DFT results

HSE06 predicts that RbAcTe2 in P6_3/mmc, hexagonal has a computed direct gap E_g,dir of 2.994 eV.
HSE06 predicts that Hg2Cd3S4Se in R3m, rhombohedral has a computed direct gap E_g,dir of 0.768 eV.
rVV10 gives InGaS3 in Cmc21 (-1% uniaxial strain along [100]) a computed direct gap E_g,dir of 1.443 eV. Experiment gives unstrained InGaS3 (P61) a band gap of 2.73 eV (imaging spectroscopic ellipsometry).
DD-r2SCANH predicts that YAl2Ga2N5 in R3m, rhombohedral (constrained to the ScAl2Ga2N5 lattice) has a computed direct gap E_g,dir of 3.886 eV.
HLE17 gives Al4NP2As in Pmm2, orthorhombic a computed direct gap E_g,dir of 1.482 eV.
HSE06 gives Pb3SnO6 in R-3, rhombohedral a computed direct gap E_g,dir of 2.555 eV.
PBE0 predicts that BeZnTe2 in I-42d, tetragonal has a computed direct gap E_g,dir of 3.465 eV.
optB88-vdW gives Cd4ZnS2Se3 in Imm2, orthorhombic a computed direct gap E_g,dir of 0.642 eV.
HSEsol gives zinc monoselenide (ZnSe) (+4.5% strain along [110], no Poisson relaxation) a computed direct gap E_g,dir of 1.971 eV. Measurements on unstrained ZnSe (F-43m) find a band gap of 2.58 eV (298 K).
GGA-PBEsol predicts that chalcopyrite magnesium silicon diphosphide in I-42d, tetragonal ([100], [001] shear strain component = +0.75%) has a computed direct gap E_g,dir of 1.145 eV. Experimentally, unstrained MgSiP2 (chalcopyrite, I-42d) has a band gap of 2.03 eV.
LDA predicts that HfZrPtSe6 in P3m1, trigonal (under biaxial strain of +1% in the (0001) plane) (remark: doubtful: the gap is so narrow that the bands may be crossed or inverted) has a computed direct gap E_g,dir of 0.729 eV.
HSE06 predicts that RbZnSbCl6 in P312, trigonal has a computed direct gap E_g,dir of 4.335 eV.
DD-r2SCANH+SOC predicts that strontium hexafluorogermanate (SrGeF6) in Fm-3m, cubic (under biaxial strain of -2.4% in the (111) plane) has a computed direct gap E_g,dir of 13.45 eV.
HSE06 predicts that alpha-silver gallate in R-3m, rhombohedral (under biaxial strain of -2% in the (0001) plane) has a computed direct gap E_g,dir of 3.373 eV. Experimentally, unstrained AgGaO2 (β, cristobalite structure, Pna21) has a band gap of 2.18 eV.
PBE0-1/3 gives ZrS2Br2 in C2/m, monoclinic (under biaxial strain of -1% in the (001) plane) a computed direct gap E_g,dir of 3.726 eV.
DSH predicts that Sr4SSe3 in P4/mmm, tetragonal has a computed direct gap E_g,dir of 3.918 eV.
optB88-vdW gives KInRuH6 in P312, trigonal a computed direct gap E_g,dir of 2.054 eV.
r²SCAN gives KCa2InBr6 in R3, rhombohedral (constrained to the KSr2InBr6 lattice) a computed direct gap E_g,dir of 4.134 eV.
HISS predicts that Mg2ScNbO6 in C2/m has a computed direct gap E_g,dir of 4.953 eV.
HLE17 predicts that Ca2AlSbO6 in C2/m has a computed direct gap E_g,dir of 3.460 eV.
DD-r2SCANH predicts that RbK4CuO2Te in P4/mmm, tetragonal has a computed direct gap E_g,dir of 3.939 eV.
HSE06 gives CdGeN2 in I-42d a computed direct gap E_g,dir of 2.061 eV.
B1WC predicts that Sr2TaNbO7 in Cm, monoclinic (biaxially strained by -4.5% in the (001) plane, cell otherwise fixed) has a computed direct gap E_g,dir of 5.812 eV.
optB88-vdW gives Sr2Sn4Te5S in C2/m, monoclinic a computed direct gap E_g,dir of 0.856 eV.